With r²SCAN+rVV10, we obtain for Ba5 S6 Sr1 (space group C2/m, no. 12) (remark: without LO-TO splitting) a highest Γ-point phonon frequency of 235 cm^-1.
Calculations on Au1 Cu1 S2 Se2 (space group P2₁/m, no. 11) with r2SCAN (remark: without LO-TO splitting) yield a highest Γ-point phonon frequency of 339 cm^-1.
With r2SCAN, we obtain for copper(II) metaphosphate (CuP₂O₆) (space group C2/c, no. 15) (remark: without LO-TO splitting) a highest Γ-point phonon frequency of 1325 cm^-1.
Calculations on Sr4HfTi3O12 (space group Cmmm) with r2SCAN (remark: has imaginary modes; without LO-TO splitting) yield a highest Γ-point phonon frequency of 845 cm^-1.
With r2SCAN, we obtain for Al2 La3 O9 Sc1 (space group P-3m1, no. 164) (remark: has imaginary modes; without LO-TO splitting) a highest Γ-point phonon frequency of 822 cm^-1.
With PBEsol+U, we obtain for WMoO4 (space group Cmmm) (remark: without LO-TO splitting) a highest Γ-point phonon frequency of 729 cm^-1.
Measurements on SrCuO2 (Cmcm) find a highest zone-centre phonon of 580 cm⁻¹ (single crystal, polarized far-infrared reflectivity fit). Calculations on orthorhombic SrCuO₂ with r2SCAN (remark: without LO-TO splitting) yield a highest Γ-point phonon frequency of 569 cm^-1.
Calculations on Rb2NiCl6 (space group Fm-3m) with r²SCAN+U+rVV10 (remark: without LO-TO splitting) yield a highest Γ-point phonon frequency of 360 cm^-1.
As measured, TbMnO3 (Pnma) has a highest zone-centre phonon of 644.4 cm⁻¹ (orthorhombic perovskite, single crystal, 300 K, far-infrared reflectivity). With r²SCAN+U, we obtain for o-terbium manganite (remark: without LO-TO splitting) a highest Γ-point phonon frequency of 624 cm^-1.
With r²SCAN+U, we obtain for weberite-type Na₂NiAlF₇ (remark: without LO-TO splitting) a highest Γ-point phonon frequency of 644 cm^-1.
Calculations on K3 Sb1 Se3 (space group P2₁3, no. 198) with r²SCAN+rVV10 (remark: without LO-TO splitting) yield a highest Γ-point phonon frequency of 223 cm^-1.
With r2SCAN, we obtain for Ir1 Si1 Ti1 (space group Pnma, no. 62) (remark: without LO-TO splitting) a highest Γ-point phonon frequency of 457 cm^-1.
With r2SCAN, we obtain for Ca3 O6 Ta1 (space group R-3, no. 148) (remark: has imaginary modes; without LO-TO splitting) a highest Γ-point phonon frequency of 742 cm^-1.
Experiment gives In2O3 (Ia-3) a highest zone-centre phonon of 636.2 cm⁻¹ (cubic bixbyite, single crystal, 10 K, Raman spectroscopy). With r2SCAN, we obtain for bixbyite In2O3 (space group Ia-3) (remark: without LO-TO splitting) a highest Γ-point phonon frequency of 620 cm^-1.
Calculations on Ag1 Ca1 F6 Rh1 (space group P4₂nm, no. 102) with r2SCAN (remark: has imaginary modes; without LO-TO splitting) yield a highest Γ-point phonon frequency of 553 cm^-1.
With r2SCAN, we obtain for Cd2 Ge1 P4 (space group Pnma, no. 62) (remark: without LO-TO splitting) a highest Γ-point phonon frequency of 459 cm^-1.
Calculations on Al1 C1 Cl4 Cu1 O1 (space group P-1, no. 2) with r²SCAN+rVV10 (remark: without LO-TO splitting) yield a highest Γ-point phonon frequency of 2159 cm^-1.
Calculations on BiZn2VO6 (space group P-1) with r2SCAN (remark: without LO-TO splitting) yield a highest Γ-point phonon frequency of 878 cm^-1.
When InSe (R3m) is measured, the highest zone-centre phonon is 227 cm⁻¹ (gamma (layered), Raman). Calculations on gamma-indium monoselenide (space group R3m, no. 160) with r²SCAN+rVV10 (remark: without LO-TO splitting) yield a highest Γ-point phonon frequency of 228 cm^-1.
Calculations on AgSe2O5 (space group C2/c) with r²SCAN+rVV10 (remark: without LO-TO splitting) yield a highest Γ-point phonon frequency of 834 cm^-1.
With r2SCAN, we obtain for Ca1 Cu1 F6 Sr1 (space group P-31c, no. 163) (remark: has imaginary modes; without LO-TO splitting) a highest Γ-point phonon frequency of 493 cm^-1.
Calculations on BaBiF6 (space group P42/mcm) with r2SCAN (remark: has imaginary modes; without LO-TO splitting) yield a highest Γ-point phonon frequency of 500 cm^-1.
Calculations on C6H14Cl6N2Pt (space group R-3m) with r²SCAN+rVV10 (remark: has imaginary modes; without LO-TO splitting) yield a highest Γ-point phonon frequency of 3288 cm^-1.
Calculations on Ga4 Ge1 S7 (space group Pc, no. 7) with r2SCAN (remark: without LO-TO splitting) yield a highest Γ-point phonon frequency of 411 cm^-1.
Calculations on O8 P2 Sr1 Zr1 (space group C2/m, no. 12) with r2SCAN (remark: has imaginary modes; without LO-TO splitting) yield a highest Γ-point phonon frequency of 1204 cm^-1.
With r2SCAN, we obtain for ZrCuSiAs-type LaMnAsO (space group P4/nmm) (remark: without LO-TO splitting) a highest Γ-point phonon frequency of 427 cm^-1.
With r²SCAN+U, we obtain for SrWF6 (space group P-1) (remark: without LO-TO splitting) a highest Γ-point phonon frequency of 626 cm^-1.
Calculations on Ba1 Mg1 Mn1 S3 (space group Cmcm, no. 63) with r2SCAN (remark: without LO-TO splitting) yield a highest Γ-point phonon frequency of 354 cm^-1.
With r2SCAN, we obtain for NdAg2In (space group Fm-3m) (remark: without LO-TO splitting) a highest Γ-point phonon frequency of 135 cm^-1.
Experiment gives Zn (P63/mmc) a highest zone-centre phonon of 4.57 THz, or 152 cm⁻¹ (hcp, 80 K, Γ3+ mode). With r2SCAN, we obtain for hcp Zn (space group P63/mmc) (remark: without LO-TO splitting) a highest Γ-point phonon frequency of 152 cm^-1.
With r²SCAN+U, we obtain for Cr1 In1 O6 Sr3 (space group R-3c, no. 167) (remark: without LO-TO splitting) a highest Γ-point phonon frequency of 592 cm^-1.
Calculations on Ba3Bi2Te2S4 (space group R-3m) with r²SCAN+rVV10 (remark: without LO-TO splitting) yield a highest Γ-point phonon frequency of 255 cm^-1.